## trigonal Pb₃SeTe₂ in #164
GGA-PBEsol results
elastic constant C33: 67.35 GPa
elastic constant C44: 45.82 GPa
Poisson's ratio (Hill average): 0.254
longitudinal speed of sound in a polycrystal: 3.184 km/s
transverse speed of sound in a polycrystal: 1.829 km/s
elastic Debye temperature: 191.1 K

## Sr2OIBr in Ima2, +1.5% biaxial strain in the (100) plane
rev-vdW-DF2 results
calculated band gap: 3.23 eV

## cubic Ca₃PBr₃ in #221
HSEsol results
calculated smallest direct gap: 2.481 eV

## cubic FePdNi₄ in #216
WC results
density of states within about 0.2 eV of the Fermi level: 1.161 states/eV per atom
spin polarisation near the Fermi level: -42.32 %
largest spin moment on one atom: 3.085 μB

## rhombohedral CaCd₂Zn₂Te₅ in #160, +1.5% uniaxial strain along [0001], other dimensions held
HSE results
calculated band gap: 1.51 eV

## orthorhombic Ca₂SnS₃ in #71
B3LYP results
calculated band gap: 2.49 eV

## trigonal In₂GaPBi₂ in #156
GGA-PBEsol results
density of states within about 0.2 eV of the Fermi level: 0.146 states/eV per atom
shear modulus (Hill average): 18.69 GPa
Young's modulus (Hill average): 49.19 GPa
elastic constant C11: 71.37 GPa
elastic constant C12: 33.03 GPa
elastic constant C13: 27.70 GPa

## tetragonal V₂PdCu in #123
r²SCAN results
density: 8.575 g/cm³
mean distance to the nearest neighbour: 2.618 Å
lattice constant a: 2.622 Å
lattice constant c: 7.660 Å
mean distance from the Pd site to its 12 nearest neighbours: 2.684 Å

## rhombohedral lead sulphide in #160
PET-MAD-S 1.6 (machine-learned potential) results
volume: 31.7 Å³/atom
measured: PbS (Fm-3m): volume = 25.98 Å³/atom (200 K, diffraction)

## tetragonal SrIrFeGe₂ in #119
GGA-PBEsol results
magnetic moment: 0.09 μB/atom

## triclinic ZnCd₃Sb₄P₄ in #1
GGA-PBEsol results
volume: 24.7 Å³/atom

## rhombohedral GeSi₄C₅ in #160
HISS results
calculated smallest direct gap: 4.271 eV

## trigonal Ge₅SnS₅Te in #156, -3.6% biaxial strain in the (0001) plane
rVV10 results
mean in-plane stress, positive in tension: -1.222 GPa

## cubic HfRuIrAl in #216
HSEsol results
calculated smallest direct gap: 0.704 eV
hole mass (harmonic mean over directions): 0.133 m_e

## rhombohedral cesium lead tribromide in #167, +1.5% biaxial strain in the (0001) plane
LDA results
remark: without LO-TO splitting
highest zone-center phonon: 165 cm-1

## α-NSe, at 2 GPa
r2SCAN+D3(BJ) results
lowest optical phonon at the zone centre (negative if imaginary): 39.98 cm⁻¹

## tetragonal SrMgSn₃ in #119
r²SCAN results
volume: 29.8 Å³/atom

## BaAuP in P63/mmc
vdW-DF3-opt2 results
density of states within about 0.2 eV of the Fermi level: 0.092 states/eV per atom

## HfZrSnS6 in Cm
CAM-B3LYP results
calculated band gap: 4.44 eV

## HfGe2 in Cmcm, -0.75% biaxial strain in the (001) plane
HSE results
calculated band gap: 0.00 eV
measured: unstrained HfGe2 (Cmcm): band gap = 0 eV (a metal, no gap)

## tetragonal V₂Sn in #139, +1% biaxial strain in the (100) plane
GAM results
density of states within about 0.2 eV of the Fermi level: 0.717 states/eV per atom
mean Fermi velocity: 3.248 10⁵ m/s
energy relative to the unstrained cell: 2.099 meV/atom
mean in-plane stress, positive in tension: 2.577 GPa

## SrCuGe3 in I4mm
SevenNet-0 (machine-learned potential) results
shear modulus (Hill average): 13.39 GPa
Young's modulus (Hill average): 37.43 GPa
elastic constant C11: 73.18 GPa
elastic constant C12: 56.09 GPa
elastic constant C13: 51.37 GPa
elastic constant C33: 83.28 GPa

## rhombohedral KBiSeTe in #160
PET-MAD-S 1.6 (machine-learned potential) results
elastic constant C44: 19.26 GPa
Poisson's ratio (Hill average): 0.262
longitudinal speed of sound in a polycrystal: 3.017 km/s
transverse speed of sound in a polycrystal: 1.714 km/s
elastic Debye temperature: 175.3 K

## tetragonal HgCu₄ in #87, +1% uniaxial strain along [110]
r²SCAN results
density of states within about 0.2 eV of the Fermi level: 0.273 states/eV per atom
energy relative to the unstrained cell: 0.272 meV/atom
uniaxial stress, positive in tension: 0.736 GPa

## cubic CuGaC₄N₄ in #215, -0.75% uniaxial strain along [111]
r²SCAN results
lowest optical phonon at the zone centre (negative if imaginary): 61.99 cm⁻¹
mean electronic relative permittivity: 2.786
long-wavelength refractive index (mean over directions): 1.669
birefringence (extraordinary less ordinary index): -0.007

## BaAg2InSn in Imm2
r²SCAN results
density of states within about 0.2 eV of the Fermi level: 0.411 states/eV per atom
Drude plasma energy (mean over directions): 4.211 eV
resistivity times mean free path, ρλ (mean over directions): 23.53 10⁻¹⁶ Ω m²

## rhombohedral Ga₅N₂AsSb₂ in #160
vdW-DF results
remark: doubtful: it includes the strain energy of another functional's geometry
formation energy: 0.10 eV/atom

## rhombohedral WTi₂TaC₄ in #160
TM results
remark: doubtful: it includes the strain energy of another functional's geometry
formation energy: -0.66 eV/atom

## tetragonal RbTaAs₂ in #122
HSEsol results
calculated band gap: 0.68 eV

## Ba2Li3Ge in R-3m, on the lattice of Ba2Mg3Ge
r²SCAN results
lowest optical phonon at the zone centre (negative if imaginary): -78.81 cm⁻¹

## cubic niobium(IV) oxide in #205
OFR2 results
volume: 10.6 Å³/atom
measured: NbO2 (I41/a): volume = 11.59 Å³/atom (diffraction)

## trigonal BaVPO₆ in #149
PET-OMAD-S (machine-learned potential) results
bulk modulus: 118 GPa